DFT results

Crystal	Space group	System	Functional	Remark	Result	measured
tin(II) oxide	-	2D form, same cell size and shape as PbO	PBE	-	ionisation energy 5.29 eV	-
rhombohedral Al3GaO6	#155	-	PBE	doubtful: it includes the strain energy of another functional's geometry	heat of formation -2.65 eV atom⁻¹	-
tetragonal Ba2O6SnTa	#123	-	MACE-MPA-0 (machine-learned potential)	-	average volume per atom 15.0 Å³ per atom	-
monoclinic Cd5S5SeZn	#3	-	r²SCAN+rVV10	-	average electron effective mass 0.14 m₀	-
Ti	Fm-3m	-	r2SCAN	-	density of states within about 0.2 eV of the Fermi energy 1.555 states/eV per atom; average Fermi velocity 3.516 10⁵ m/s; G_VRH 39.29 GPa; Young's modulus (Voigt–Reuss–Hill average) 105.5 GPa; energy with respect to the hexagonal close-packed structure 71.27 meV/atom; isotropic Poisson ratio (VRH) 0.342	Ti (P63/mmc): shear modulus = 44.8 GPa (polycrystal, annealed), Young's modulus = 120 GPa (typical value); Ti (hcp, P63/mmc): Poisson's ratio = 0.34
antifluorite dimagnesium germanide	-	-	GW (G0W0@PBE)	-	theoretical VBM–CBM gap 0.57 eV	band gap = 0.74 eV (extrapolated to 0 K)
tetragonal CCr2NNb2	#99	+3% axial strain in the [100] direction	PBEsol	-	density of states within about 0.2 eV of the Fermi energy 0.457 states/eV per atom; strain energy Es 12.57 meV/atom; uniaxial stress (tension positive) 11.64 GPa	-
Mg3Zn5S4Se4	Pm	-	PBE+D3	-	theoretical VBM–CBM gap 1.88 eV	-